Calculated properties

* Nb4VW3 (space group Cmmm): r2SCAN meta-GGA compression modulus 224 GPa
* CrRh4 (space group I4/m): GGA-PBEsol compression modulus 259 GPa
* Ta3V3Rh2 (space group R32): MACE-MPA-0 (machine-learned potential) compression modulus 219 GPa
* HfTa2Co4Ge2Si2 (space group Immm): PET-OMat-S (machine-learned potential) compression modulus 195 GPa
* Ta4Mo2ZnGa3 (space group Amm2): PET-OMAD-S (machine-learned potential) compression modulus 197 GPa
* zircon-type scandium vanadate (space group I4_1/amd): HSE06 hybrid DFT compression modulus 164 GPa [measured: bulk modulus = 178 GPa (zircon, 300 K, high-pressure powder XRD)]
* Sc3Ga4Ge2 (space group P-62m): GGA-PBEsol compression modulus 88 GPa
* Mn4FeNi15 (space group P4/mmm): PET-OMat-S (machine-learned potential) compression modulus 175 GPa
* YGe2TaO8 (space group I-4m2): SevenNet-l3i5 (machine-learned potential) compression modulus 185 GPa
* Hf2WIrO8 (space group Cmm2): GGA-PBEsol compression modulus 245 GPa
* PtPdAgB (space group R3m): GGA-PBEsol compression modulus 151 GPa
* Pb8Te (space group I4/mmm): GGA-PBEsol compression modulus 48 GPa
* SnO2 (tin dioxide) (space group Fd-3m): DFT-LDA compression modulus 90 GPa [measured: SnO2 (rutile, P42/mnm): bulk modulus = 218 GPa (K' assumed 7)]
* ordered Hf0.8Ti0.2S0.2Se1.8 (space group Cm): PET-OMAD-S+D3(BJ) (machine-learned potential) compression modulus 45 GPa
* Ag2ZnF5 (space group Cmcm): SevenNet-l3i5 (machine-learned potential) compression modulus 40 GPa
* CaZrAs2O8 (space group C2/m): GGA-PBEsol compression modulus 56 GPa
* Bi2InSbTe6 (space group Imm2): GGA-PBEsol compression modulus 49 GPa
* Mg3VRh4 (space group P4/mmm): GGA-PBEsol compression modulus 145 GPa
* ordered K2.5Li0.5Sb0.5As0.5 (space group R3m): GGA-PBEsol compression modulus 15 GPa
* Sc3S4 (space group Cmmm): SevenNet-0 (machine-learned potential) compression modulus 63 GPa
* TaNb2WMo4 (space group P2/m): GGA-PBEsol compression modulus 252 GPa
* Rb2LiDyBr6 (space group P4/mmm): PET-OMat-S (machine-learned potential) compression modulus 16 GPa
* CuZnGaS3 (space group Cm): HSE06 hybrid DFT compression modulus 76 GPa
* TlIn3ZrTe4 (space group P-1): MACE-MPA-0 (machine-learned potential) compression modulus 17 GPa